La₂GaN₃ (C2/c), face: (0 1 0), atoms: as cut
functional: a search for surface states (r2SCAN)
calculated electronic gap of the surface: 0.57 eV

ZnGa₂SiP₄ (I4̄2m)
functional: r2SCAN+rVV10
magnetic moment per atom: 0.0 μ_B/atom

FeSiB (Cmcm)
functional: r2SCAN
maximum local magnetic moment: 2.49 Bohr magnetons
μ_0M_s: 0.97 T
magnitude of the spin polarisation P at the Fermi energy: 29 %
ferromagnetic stabilization energy relative to the lowest competing magnetic order: 85 meV per magnetic atom

Sm₂W₃Si₄ (P2₁/c), (110) surface plane
functional: r2SCAN
surface energy: 1.8 J m-2

alpha-SnSe, (100) surface plane
functional: r2SCAN+rVV10
ionization potential (IP): 4.7 eV
experimental value: ionisation energy 4.92 eV (orthorhombic (GeS-type, Pnma), (100) face, XPS secondary cut-off)

Ca₇LaF₁₆ (Fm3̄m), (211) surface plane
functional: r2SCAN
remark: may be polar
surface energy: 0.6 J m-2

CuAsTe (C2/m)
functional: r2SCAN+rVV10
G-modulus: 12 GPa
elastic modulus: 32 GPa

Zr₆FeGa₂ (P6̄2m)
functional: r2SCAN
V/N: 20 Å³/atom